Simulation summary

Q: What does PET-OMat-S (machine-learned potential) give for HfTa2N3 (P-3m1) (remark: without LO-TO splitting)?
A: The ω_max(Γ) is 530 cm-1.

Task: estimate the DFT (r2SCAN) result for cubic antiperovskite Ba3NSb (Pm-3m) (remark: without LO-TO splitting).
Answer: ω_max(Γ) 110 cm-1

Q: What does WC give for Ga3PAs2 (No. 156) ([1-100]–[0001] shear strain: +2.25%)?
A: The calculated smallest valence-to-conduction band gap at the same k-point is 0.642 eV.

Task: estimate the DFT (PBE) result for ZrPtSi (No. 216).
Answer: calculated smallest valence-to-conduction band gap at the same k-point 1.875 eV

Q: What does HSE06+D3(BJ) give for příbramite (CuSbSe2) (Pnma) (-2% biaxial strain in the (010) plane)?
A: The calculated band gap E_g is 1.18 eV.
In experiments on CuSbSe2 (Pnma), the optical gap is 1.04 eV (taken as an indirect gap, at an unstated temperature, by diffuse reflectance, on a powder).

Task: estimate the PBE+D3(BJ) result for rock salt zinc(II) oxide (No. 225) (remark: doubtful).
Answer: direction-averaged hole mass m_h (harmonic mean) 0.777 mₑ
In the lab, ZnO (wurtzite, P63mc) shows a hole mass of 0.59 m_e (single value).

Q: What does DFT (PBEsol) give for Ba2SrSn3O9 (No. 123) (+3% isotropic strain within the (001) plane)?
A: The a-axis length is 4.228 Å, the lattice parameter c is 12.12 Å, the density is 6.610 g/cc, the average distance from each atom to its closest neighbor is 2.236 Å, the shortest center-to-vertex distance in the Ba coordination polyhedron is 2.940 Å and the longest Ba–neighbour distance in the first coordination sphere is 2.989 Å.

Q: What does PET-OMat-S (machine-learned potential) give for MnSb (manganese antimonide) (No. 63) (remark: doubtful)?
A: The volume per atom is 20.1 A^3/atom.
Experimentally, MnSb (P63/mmc) has a volume of 21.42 Å³/atom (diffraction).

Task: estimate the DFT (PBEsol) result for CuAl2-type Zr2Ni (+3% biaxial strain in (100), no Poisson relaxation).
Answer: mean density of states in a window of roughly ±0.2 eV centred on E_F 1.106 states/eV per atom, ΔE vs. the undeformed cell 24.74 meV/atom and mean in-plane stress σ_∥ (positive = tensile) 6.993 GPa

Q: What does DFT (PBE) give for GaSbAs2 (No. 115) (lattice fixed to that of GaAlAs2)?
A: The calculated band gap E_g is 0.00 eV.

Q: What does DFT (PBEsol) give for CoAl (cobalt aluminide) (No. 187)?
A: The calculated band gap E_g is 0.00 eV.
Measurements on CoAl (Pm-3m) find a band gap of 0 eV (metallic, no gap).

Q: What does DFT (PBEsol) give for CoAl3 (P4/mmm) (+2.4% biaxial strain in the (001) plane)?
A: The calculated band gap E_g is 0.00 eV.

Task: estimate the PET-MAD-S 1.6 (machine-learned potential) result for AuCuSn2 (No. 164) (+3% biaxial strain in (10-10), no Poisson relaxation).
Answer: ΔE vs. the undeformed cell 20.33 meV/atom and mean in-plane stress σ_∥ (positive = tensile) 4.859 GPa

Task: estimate the revPBE+U result for O'3-sodium nickelate.
Answer: magnetic moment 0.25 μB per atom

Task: estimate the DFT (r2SCAN) result for CaCu2O2 (No. 141) (-0.8% uniaxial deformation along [110]).
Answer: average lateral strain 0.221 %

Q: What does DFT (r2SCAN) give for Pd2Ni6GeSi7 (Pm)?
A: The volume per atom is 12.8 A^3/atom.

Q: What does DFT (PBE) give for gamma′-Fe3PdN (+2.4% isotropic strain within the (001) plane) (remark: doubtful)?
A: The ΔE vs. the undeformed cell is 12.93 meV/atom.

Q: What does DFT (LDA) give for YScInN3 (No. 156) (-2% uniaxial deformation along [0001])?
A: The conduction-band effective mass is 0.48 mₑ.

Q: What does EAM (force field) give for Co3PdNi3 (No. 146)?
A: The lowest zone-center optical phonon frequency (negative if imaginary) is 137.0 cm-1.

Q: What does hybrid DFT (HSE06) give for CdZnS2 (No. 156) (+2.4% biaxial strain in (0001), no Poisson relaxation)?
A: The calculated smallest valence-to-conduction band gap at the same k-point is 2.352 eV.

Q: What does DFT (PBE) give for CO2 (P6222)?
A: The total energy with respect to the P6422 structure is 0.00 meV/atom.

Q: What does DFT (PBE) give for 2H-WSSe (No. 186)?
A: The conduction-band effective mass is 0.47 mₑ.

Task: estimate the DFT (PBE) result for Zr3Mo3C4Si2 (No. 164).
Answer: mean density of states in a window of roughly ±0.4 eV centred on E_F 0.490 states/eV per atom

Q: What does MS2 give for Bi2O2Se (bismuth oxyselenide) (No. 139) (-2.4% uniaxial deformation along [001])?
A: The lowest zone-center optical phonon frequency (negative if imaginary) is 51.07 cm-1.

Task: estimate the DFT (PBE) result for Cd2SeTe (No. 156).
Answer: volume per atom 33.0 A^3/atom

Q: What does DFT (PBEsol) give for Cr2N (dichromium nitride) (No. 162) (lattice fixed to that of Ta2N)?
A: The average distance from each atom to its closest neighbor is 2.094 Å and the Cr-site bond length averaged over the 3 nearest neighbours is 2.115 Å.

Task: estimate the DFT (PBEsol) result for KBaZrNbO6 (F-43m).
Answer: static relative permittivity 117.7

Task: estimate the DFT (PBE) result for a sheet of GeS (-1.2% uniaxial strain in its plane, at right angles to a shortest lattice vector).
Answer: VBM depth below vacuum 4.53 eV

Q: What does DFT (PBE) give for BSbO4 (No. 152)?
A: The static relative permittivity is 9.6.

Q: What does DFT (PBEsol) give for GaAlP2 (No. 8) (+1.6% isotropic strain within the (001) plane)?
A: The a-axis length is 13.00 Å, the lattice parameter b is 3.922 Å, the lattice parameter c is 6.611 Å, the density is 3.185 g/cc, the average distance from each atom to its closest neighbor is 2.370 Å and the shortest center-to-vertex distance in the Ga coordination polyhedron is 2.367 Å.

Task: estimate the GW (G₀W₀@PBE) result for cubic perovskite strontium titanium oxide.
Answer: calculated band gap E_g 3.31 eV
Measurements on it find a band gap of 3.2 eV (298 K).

Q: What does PBE+D3(BJ) give for 2H-tin(IV) sulfide (No. 164) (remark: without LO-TO splitting)?
A: The ω_max(Γ) is 335 cm-1.
In experiments on it, the highest zone-centre phonon is 339 cm⁻¹ (single crystal, room-temperature far-infrared reflectivity).